| compound | space group | case | method | remark | result | measured |
|---|---|---|---|---|---|---|
| (112̄0)-oriented CaNi₄B surface | P6/mmm | spin polarisation off | r2SCAN | - | surface formation energy 1.98 J m⁻² | - |
| (401̄)-oriented BiNbO₅ surface | Cc | - | r2SCAN | may be polar | surface formation energy 0.90 J m⁻² | - |
| KPtGa₄Ge₂ | P4/mmm | - | r2SCAN+rVV10 | - | net magnetization 0.00 μB per atom | - |
| (101̄1)-oriented BaYO₂ surface | R3̄m | - | r2SCAN+rVV10 | - | surface formation energy 0.90 J m⁻² | - |
| Ta₇W | Im3̄m | - | r2SCAN+rVV10 | - | net magnetization 0.00 μB per atom | - |
| MgZn2N2 | P-3m1 | - | r2SCANh | - | computed VBM–CBM gap 1.40 eV | - |
| NiV3O9 | P-1 | - | r2SCAN | - | computed VBM–CBM gap 1.02 eV | - |
| AlSi₃C₃N | Pmn2₁ | - | r2SCAN | - | mass per unit volume 3.23 g/cc; formation energy with respect to competing phases 20 meV atom⁻¹; cohesive energy per atom 6.27 eV per atom | - |
| Rb2C2O4 | Pbam | (111) surface | r2SCAN | - | valence band maximum below the vacuum level 4.91 eV | - |
| Mn₃Fe₂GaGe₂ | Cmcm | - | r2SCAN | - | net magnetization 1.83 μB per atom | - |
| Sr₃LaAl₈ | R3m | - | r2SCAN | - | signed spin polarisation of the current (majority +, minority −) 0.00 %; minimum plasma frequency over all directions 3.66 eV; maximum plasma frequency over all directions 4.19 eV; ρλ product 18.9 10⁻¹⁶ Ω m²; ρλ figure of merit along the optimum axis 17.4 10⁻¹⁶ Ω m²; ρλ along the worst axis 22.8 10⁻¹⁶ Ω m² | - |
| CoPt2 | I41/amd | - | r2SCAN | - | ΔEf -0.13 eV per atom | - |
| RbAg₂AsS₄ | P3₁21 | V_S | the study of a defect in DD-RSH-CAM (with r2SCAN+rVV10's lattice and size correction) | - | EC − ED (DD-RSH-CAM) 2.48 eV; acceptor charge transition level (CTL) of the defect above EV in DD-RSH-CAM 2.93 eV; depth of the deepest anion vacancy level from the nearest band edge (DD-RSH-CAM) 0.61 eV | - |
| (011̄2)-oriented Tl₈Ge₅O₁₄ surface | R3̄c | - | r2SCAN | - | surface formation energy 0.35 J m⁻² | - |
| (101̄0)-oriented PdSn₄ surface | P3₁21 | - | r2SCAN | - | surface formation energy 0.53 J m⁻² | - |
| Ba2Si | Pnma | - | PBEsol | - | ΔEf -0.37 eV per atom | formation enthalpy -107 kJ/mol (powder, Knudsen effusion vapour pressures) |
| BiCu2SbS4 | P21/m | - | r2SCAN+D4 | - | computed VBM–CBM gap 0.70 eV | - |
| Co2AlGe | Fm-3m | - | r2SCAN | - | bulk modulus B 197 GPa | - |
| Y₂Th₄SnSe₁₂ | C2/m | - | r2SCAN+rVV10 | - | bulk modulus B 30 GPa | - |
| CaAs₂O₆ | P3̄1m | - | r2SCAN | - | mass per unit volume 4.59 g/cc; formation energy with respect to competing phases -73 meV atom⁻¹; cohesive energy per atom 4.70 eV per atom | - |
| LaHfN2 | R-3m | - | PBEsol | - | ΔEf -1.62 eV per atom | - |
| Ba₄Tb₈Rh₁₂Ir₁₁ | P2/m | - | r2SCAN | - | ΔEf -0.64 eV per atom | - |
| (001)-oriented Cu₁₃O₇ surface | C2/m | - | r2SCAN+U+rVV10 | - | surface formation energy 0.49 J m⁻² | - |
| Mg₁₉OsS₂₀ | R3̄m | - | HSE06 | - | computed VBM–CBM gap 1.66 eV | - |
| Zr₃Se | P4₂/n | - | r2SCAN | - | mean atomic volume 20.6 Å³ per atom | - |
| CdIn₂GeN₄ | I4̄2m | - | r2SCAN | - | bulk modulus B 150 GPa | - |
| Ni₇Si | P4₃32 | - | r2SCAN, from the Fermi surface | - | average plasma frequency ωp 3.76 eV | - |
| KH2S3 | P1 | - | HSE06 | - | computed smallest direct gap 3.41 eV | - |
| Ni6Ag3Cd2In13 | P3m1 | - | r2SCAN | - | computed VBM–CBM gap 0.00 eV | - |
| La2Ti2Si2O11 | P21/c | (20-1) surface | r2SCAN | - | surface formation energy 0.92 J m⁻² | - |
| As₂S₃ | I2₁3 | - | r2SCAN+rVV10 | - | bulk modulus B 5 GPa | As2S3 (amorphous): bulk modulus 13 GPa (adiabatic) |
| BaSrLaInO5 | Pnma | - | r2SCAN | - | mass per unit volume 6.12 g/cc; formation energy with respect to competing phases 42 meV atom⁻¹; cohesive energy per atom 5.52 eV per atom | - |